- ordered HfSn0.5Ge0.5O4 (Cmmm, #65), neutral Ge on the Hf site (Ge_Hf), 24-atom cell: HSE06@PBE theoretical largest spacing between adjacent energy levels near the Fermi level 3.552 eV, theoretical HOMO-LUMO gap 3.552 eV
- Pb3S2Se (P-3m1, #164): SevenNet-0 (machine-learned potential) (remark: without LO-TO splitting) maximum zone-center phonon frequency (no LO-TO splitting) 221 cm^-1
- iron diantimonide, (001)-oriented slab, about 8 Å thick, with Ni for the outermost Fe: PBE ⟨d_NN⟩ 2.492 Å, distance between the outermost atomic planes 6.482 Å, nearest-neighbour distance from a substitution site to the rest of the slab 2.433 Å
- ordered W0.25Mo0.75N (P-3m1, #164), Nb incorporated on the Mo sublattice (Nb_Mo) (site 2 of 2), 1 in 12: PET-OMat-S (machine-learned potential) substitutional energy -1.06 eV
- NiCu(11-20) slab (P-6m2, #187), 3.7 Å film: LDA (remark: doubtful: it includes the strain energy of another functional's geometry) surface energy γ 2.57 J/m2
- MoReSe4 (Cm), sheet, 3 layers: r2SCAN work function Φ 4.36 eV
- ordered ZnS0.5Se0.5 (R3m, #160), neutral Se on the S site (Se_S) (site 2 of 2), 32-atom cell, from the pure elements: optB88-vdW formation enthalpy 0.54 eV
- indium metal (Im-3m, #229): PBEsol mean atomic volume 25.8 Å^3/atom; vs measured: In (I4/mmm): volume = 25.49 Å³/atom (diffraction)